Computed values

YCu$_5$Al$_7$ (#44)
functional: r2SCAN
elastic constant (C44): 78.9 GPa
elastic constant (C55): 80.0 GPa
elastic constant (C66): 79.6 GPa

ZrFe2SiC (Cmcm)
functional: r2SCAN
nearest neighbours (Fe–C): 1.80 Å
nearest neighbours (Fe–Si): 2.31 Å
nearest neighbours (Zr–C): 2.46 Å

KY(CN$_2$)$_2$ (#60)
functional: r2SCAN
electrons per atom (filled shells, N 2p): 4.0
band centre from the valence band top (filled shells, N 2p): -2.73 eV

PdCuAg (#107)
functional: r2SCAN
volume: 15 Å³/atom

HgAsP (#1)
functional: r2SCAN
volume: 24 Å³/atom

teschemacherite (NH$_4$HCO$_3$)
functional: r²SCAN+rVV10 shifted to the HSE06 gap
onset of direct absorption at 1 per μm: 7.89 eV
calculated onset above band gap: 0.60 eV
onset of direct absorption at 10 per μm: 8.58 eV
direct absorption at 589 nm: 0.00 per μm
efficiency of an ideal solar cell 0.5 μm thick by direct absorption: 0.0 %

HfTa$_5$Nb$_6$ (#71)
functional: r2SCAN
wavelength (dip in reflectance): 540 nm
reflectance (dip in reflectance): 42 %

MgIn$_6$WO$_{12}$ (#2)
functional: r²SCAN+U
gap slope with pressure: 30.5 meV/GPa
calculated gap slope with log volume: -4.83 eV
calculated least direct gap slope with log volume: -4.76 eV
log moment slope with log volume: 0.09
hydrostatic bulk modulus: 158 GPa

NiZnAl$_4$ (#141)
functional: r2SCAN
elastic constant (C11): 153 GPa
elastic constant (C12): 75.1 GPa
elastic constant (C13): 70.5 GPa
elastic constant (C33): 179 GPa
elastic constant (C44): 64.3 GPa
elastic constant (C66): 73.6 GPa

Nb$_2$Au (#69)
functional: r2SCAN
plasma frequency: 5.69 eV
rms Fermi velocity: 5.81 ×10⁵ m/s
resistivity times mean free path: 9.83 ×10⁻¹⁶ Ω m²
lowest plasma frequency: 4.49 eV
highest plasma frequency: 6.24 eV
resistivity times mean free path along best axis: 7.47 ×10⁻¹⁶ Ω m²

Sr$_2$Pd$_4$CuSb$_3$ (#115)
functional: r2SCAN
mean Bader basin volume (Sr): 19.1 Å³
mean Bader basin volume (Pd): 22.4 Å³
mean Bader basin volume (Cu): 16.5 Å³
mean Bader basin volume (Sb): 25.7 Å³

Ir2MnAl (P4/mmm)
functional: r2SCAN
electrons per atom (filled shells, Ir 5d): 8.1
band centre from the Fermi level (filled shells, Ir 5d): -3.46 eV
electrons per atom (filled shells, Mn 3d): 5.5
band centre from the Fermi level (filled shells, Mn 3d): -2.98 eV
electrons per atom (filled shells, Al 3p): 2.3
band centre from the Fermi level (filled shells, Al 3p): -4.84 eV

PrCoIn$_5$ (#123)
functional: r2SCAN
mean Bader basin volume (Pr): 21.6 Å³
mean Bader basin volume (Co): 16.1 Å³
mean Bader basin volume (In): 24.6 Å³

cubic Pd6AuTe (Fm-3m)
functional: r2SCAN
colour CIELAB (L*): 81
colour CIELAB (a*): 1
colour CIELAB (b*): 3
colour CIELAB (C*): 3

CeTaO$_4$ (#88)
functional: r²SCAN+U shifted to the HSE06 gap
refractive index at long wavelengths: 1.96
electronic permittivity: 3.86
refractive index at 589 nm: 1.99
birefringence at long wavelengths: 0.035
birefringence at 589 nm: 0.035
Abbe number: 49

SrTa$_4$O$_{11}$ (#182)
functional: r²SCAN shifted to the HSE06 gap
refractive index at long wavelengths: 2.09
electronic permittivity: 4.37
refractive index at 589 nm: 2.14
birefringence at long wavelengths: 0.066
birefringence at 589 nm: 0.073
Abbe number: 29

Ca$_2$IrPt$_3$Ge$_4$ (#115)
functional: r2SCAN
colour CIELAB (L*): 81
colour CIELAB (a*): -5
colour CIELAB (b*): 10
colour CIELAB (C*): 12

Y$_6$PtI$_{10}$ (#2)
functional: r²SCAN+rVV10
mean electron effective mass: 0.79 m_e

BaRhAl (#62)
functional: r2SCAN
field gradient Vzz (Al): 2.97 ×10²¹ V/m²
field gradient's asymmetry (Al): 0.02
quadrupole coupling size (Al): 10.5 MHz
highest NQR line (Al): 3.16 MHz

I-Cu$_2$WS$_4$ (#121)
functional: HSE06
calculated least direct gap: 2.69 eV
calculated band gap with spin-orbit coupling: 2.32 eV
calculated least direct gap with spin-orbit coupling: 2.66 eV
experiment: band gap 2.1 eV (powder, diffuse reflectance)

Sc2Pd2Ga3Al (Cm)
functional: r2SCAN
absorption of a small sphere in water (400 to 700 nm): 17 μm²/μm³
absorption of a small sphere in water (700 to 1350 nm): 5.5 μm²/μm³

FeTiO$_3$ (#1)
functional: HSE06
sizes of the largest moments within atomic spheres (Fe): 3.43 μB
experiment: FeTiO3 (ilmenite, R-3): ordered moment 4 μB (for Fe)

Sr3CaY3Te8 (R-3m)
functional: r²SCAN+rVV10
mean Bader basin volume (Sr): 20.3 Å³
mean Bader basin volume (Ca): 14.6 Å³
mean Bader basin volume (Y): 16.9 Å³
mean Bader basin volume (Te): 48.6 Å³

ZrFe6Sn6 (P6/mmm)
functional: r2SCAN
interband ε2 (0.5 eV): 56
interband ε2 (0.75 eV): 53
interband ε2 (1 eV): 39
interband ε2 (1.25 eV): 28
interband ε2 (1.5 eV): 29
interband ε2 (2 eV): 26